{"compound": "zinc-blende CdS", "space_group": "F-43m", "system": "+2.4% biaxial strain in the (001) plane, other dimensions held", "method": "DFT-HSE06", "calculated band-gap energy [eV]": 1.69, "lab value": "unstrained CdS (sphalerite, F-43m): band gap 2.42 eV (298 K)"}
{"compound": "indium phosphide (InP)", "system": "+1.5% [001] uniaxial strain", "method": "DFT-PBEsol", "remark": "without LO-TO splitting", "highest optical phonon frequency at Γ [cm⁻¹]": 295, "lab value": "unstrained InP (zinc blende (B3), F-43m): highest zone-centre phonon 306.9 cm⁻¹ (confocal micro-Raman)"}
{"compound": "Ru-Rh compound RuRh", "space_group": "#166", "method": "DFT-PBEsol", "lowest optical-branch frequency at the BZ center (negative for an imaginary mode) [cm⁻¹]": 127.3}
{"compound": "Ru2Al3", "space_group": "I4/mmm", "method": "LAK", "average volume per atom [A^3/atom]": 13.8}
{"compound": "Na2Te", "space_group": "Fm-3m", "system": "+1.6% uniaxial strain along [110]", "method": "HSE06@PBE", "calculated band-gap energy [eV]": 2.79}
{"compound": "AlInNSb", "space_group": "#160", "method": "DFT-r2SCAN", "lowest optical-branch frequency at the BZ center (negative for an imaginary mode) [cm⁻¹]": 69.48}
{"compound": "sodium aluminum germanide NaAlGe", "space_group": "#129", "method": "DFT-r2SCAN", "average volume per atom [A^3/atom]": 21.1, "lab value": "volume 21.46 Å³/atom (diffraction)"}
{"compound": "ordered InSb0.25P0.75", "space_group": "#215", "method": "PET-OMAD-S (machine-learned potential)", "longitudinal sound speed in the polycrystalline material [km/s]": 4.289, "vt (polycrystal) [km/s]": 2.332, "Debye temperature from elastic constants [K]": 256.6}
{"compound": "sodium arsenide NaAs3", "space_group": "#166", "method": "PET-OMat-S (machine-learned potential)", "lowest optical-branch frequency at the BZ center (negative for an imaginary mode) [cm⁻¹]": -79.32}
{"compound": "cubic sodium zinc fluoride", "method": "DFT-PBEsol", "ν (Hill average)": 0.330, "longitudinal sound speed in the polycrystalline material [km/s]": 5.710, "vt (polycrystal) [km/s]": 2.873, "Debye temperature from elastic constants [K]": 410.7}
{"compound": "ordered ZnS0.5Te0.5", "space_group": "#160", "system": "-1.5% [0001] uniaxial strain", "method": "WC", "remark": "doubtful: the gap is so narrow that the bands may be inverted", "harmonic average of the effective mass of holes over crystal directions [m_0]": 0.192}
{"compound": "NiAs-type magnesium selenide", "method": "DFT (LDA)", "remark": "doubtful: it includes the strain energy of another functional's geometry", "total energy with respect to the NaCl-type structure [meV per atom]": 9.34}
{"compound": "bct tin", "space_group": "#139", "method": "DFT-r2SCAN", "electronic DOS in a window of about ±0.2 eV centered on the Fermi energy [states/eV per atom]": 0.520, "average Fermi velocity [10⁵ m/s]": 15.93}
{"compound": "W3Nb", "space_group": "Pm-3m", "method": "DFT (LDA)", "calculated band-gap energy [eV]": 0.00}
{"compound": "ordered AlP0.5Sb0.5", "space_group": "#160", "method": "DFT-PBEsol", "C33 [GPa]": 132.2, "C44 [GPa]": 29.73, "ν (Hill average)": 0.276, "theoretical Vickers hardness (Hv, empirical model) [GPa]": 5.239, "longitudinal sound speed in the polycrystalline material [km/s]": 5.670, "vt (polycrystal) [km/s]": 3.157}
{"compound": "rock-salt calcium selenide", "system": "+1% isotropic strain within the (001) plane", "method": "DFT-PBEsol", "theoretical density [g/cm3]": 3.850, "average nearest-neighbor distance ⟨dNN⟩ [Å]": 2.924, "shortest Ca–X distance (X in the first shell) [Å]": 2.924, "maximum distance from Ca to its first-shell neighbors [Å]": 2.963, "relative change in the (001) interplanar spacing [%]": -0.316, "lab value": "unstrained CaSe (Fm-3m): density 3.82 g/cm³"}